Simulation summary

When Ag$_2$S$_2$Sr (No. 141) (-2% uniaxial strain along [110]) is calculated with HSE06, the lowest ω$_{opt}$(Γ) (< 0 if imaginary) is 18.83 1/cm.
When 1T-PdSe$_2$ (No. 164) (at 20 GPa) is calculated with HSE06, the lowest ω$_{opt}$(Γ) (< 0 if imaginary) is 113.6 1/cm.
When C5H3ClN2O2 (P1) (at 4 GPa) is calculated with optB88-vdW, the calculated energy gap is 1.95 eV.
We ran HSE06 on Pb$_5$Si$_2$Sn (No. 38) and found that its E$_f$ is 0.34 eV atom⁻¹.
We ran DSH on BaSrZrS4 (P21/m) and found that its calculated energy gap is 4.07 eV.
We ran PBEsol on Na2ZnSnSTe3 (Cm) and found that its lowest ω$_{opt}$(Γ) (< 0 if imaginary) is 32.22 1/cm.
We ran PBEsol on RuSi$_2$Zr$_2$ (No. 71) (+1% uniaxial strain along [001], other dimensions held) and found that its density of states N(E) averaged over approximately E$_F$ ± 0.2 eV is 0.569 states/eV per atom, its strain energy per atom is 1.629 meV/atom and its σ$_{uniaxial}$ (tensile > 0) is 3.137 GPa.
When Co$_2$NiSi$_2$ (No. 156) is calculated with PBEsol, the lowest ω$_{opt}$(Γ) (< 0 if imaginary) is 125.6 1/cm, the phonon contribution to the basal-plane electrical resistivity at 300 K is 13.88 μΩ cm, the ρ$_c$ (phonon-limited, 300 K) is 26.20 μΩ cm, the electron-phonon coupling strength λ is 0.271 and the conduction-electron mean free path at 300 K is 6.880 nm.
When AgCuMg$_4$ (No. 97) is calculated with PBEsol, the phonon contribution to the basal-plane electrical resistivity at 300 K is 4.422 μΩ cm, the ρ$_c$ (phonon-limited, 300 K) is 5.552 μΩ cm, the electron-phonon coupling strength λ is 0.233 and the conduction-electron mean free path at 300 K is 23.51 nm.
When ordered Ga$_{0.2}$Al$_{0.8}$P (No. 82) is calculated with PET-MAD-S 1.6 (machine-learned potential), the elastic stiffness c44 is 62.90 GPa, the Voigt-Reuss-Hill Poisson ratio ν$_{VRH}$ is 0.249, the Vickers hardness predicted by an empirical model is 7.252 GPa, the polycrystalline longitudinal elastic wave velocity v$_l$ is 7.303 km s⁻¹, the transverse sound velocity v$_t$ of the polycrystalline aggregate is 4.219 km s⁻¹ and the Debye characteristic temperature from elastic data is 509.8 K.
When Cu2HgBrCl2I (P1) (+1.6% biaxial strain in the (001) plane, other dimensions held) is calculated with HSE06, the calculated smallest direct gap is 1.745 eV, the strain energy per atom is 1.799 meV/atom and the mean biaxial stress (tension positive) is 0.606 GPa.
When Nb3Pd2 (I4/mmm) is calculated with PBEsol, the E$_f$ is -0.28 eV atom⁻¹.
We ran MACE-MPA-0 (machine-learned potential) on MgAlIn2 (I-4m2) (-3% biaxial strain in the (001) plane) (remark: without LO-TO splitting) and found that its maximum zone-center phonon frequency (no LO-TO splitting) is 198 1/cm.
When C$_3$Hf$_2$Nb (No. 164) is calculated with BLYP, the E$_f$ is -0.92 eV atom⁻¹.
We ran PBEsol on CaAg2Se2 (P-3m1) and found that its E$_f$ is -0.83 eV atom⁻¹.
We ran r2SCAN+D3(BJ) on AlCuTe$_2$ (No. 6) (at 2 GPa) and found that its calculated smallest direct gap is 1.043 eV. Experiment gives AlCuTe2 (I-42d) at ambient pressure a band gap of 2.06 eV.